Computed values

With B3LYP, we obtain for RbNaMgO2 (#15) (biaxially strained by +3% in the (001) plane, cell otherwise fixed) a computed smallest direct gap of 4.193 eV, an energy relative to the unstrained cell of 9.335 meV/atom and a mean in-plane stress, positive in tension of 3.004 GPa.
With MACE-MPA-0 (machine-learned potential), we obtain for ZrPdSi (#189) a bulk modulus of 152 GPa.
With vdW-DF3-opt2, we obtain for Cu2IrAg (#47) a formation energy of 0.20 eV per atom.
Calculations on Cs2Rb2TeHI (#44) with rev-vdW-DF2 yield a bulk modulus of 12 GPa.
Calculations on quartz (silica) (#154) with BKS (force field) yield a volume of 12.7 Å³ per atom. Measurements on it find a volume of 12.58 Å³/atom (298 K, diffraction).
With r²SCAN, we obtain for La2Ag2O5 (C2/m) (-1.5% biaxial strain in the (100) plane) a lowest optical phonon at the zone centre (negative if imaginary) of 66.91 cm⁻¹.
With PET-MAD-S 1.6 (machine-learned potential), we obtain for ordered HgSe0.75Te0.25 (#156) a formation energy of -0.24 eV per atom.
Calculations on Si6SnC2Ge3 (Fmm2) with HSE06 yield a computed band gap of 0.68 eV.
With vdW-DF3-opt1, we obtain for ordered Ba0.5Sr0.5ICl (#160) a volume of 36.9 Å³ per atom.
With PET-OMat-S (machine-learned potential), we obtain for tiemannite (mercury selenide) (biaxially strained by -3% in the (111) plane, cell otherwise fixed) an energy relative to the unstrained cell of 18.10 meV/atom and a mean in-plane stress, positive in tension of -3.321 GPa.
Calculations on ZrAuAl (P-6m2) with r²SCAN yield a resistivity times mean free path, ρλ (in the basal plane) of 17.07 10⁻¹⁶ Ω m² and a resistivity times mean free path, ρλ (along c) of 10.88 10⁻¹⁶ Ω m².
Calculations on Nb5Bi (#65) with SevenNet-l3i5 (machine-learned potential) (remark: doubtful: it relaxed to a cell whose proportions differ from the given one's by over 8%) yield a bulk modulus of 158 GPa.
Calculations on ordered HgS0.75Te0.125Se0.125 (#6) with r²SCAN yield a volume of 27.5 Å³ per atom.
With HSE06, we obtain for SrPbSO6 (#149) a lowest optical phonon at the zone centre (negative if imaginary) of 84.06 cm⁻¹.
Calculations on Na4HF3 (Pm-3m) with HSE06+BSE yield a binding energy of the lowest direct exciton of 1.623 eV, an energy of the lowest bright exciton of 5.307 eV and a refractive index at 589 nm with excitons of 1.549.
With HSEsol, we obtain for CaYAg2Ge2 (#164) a bulk modulus of 67 GPa.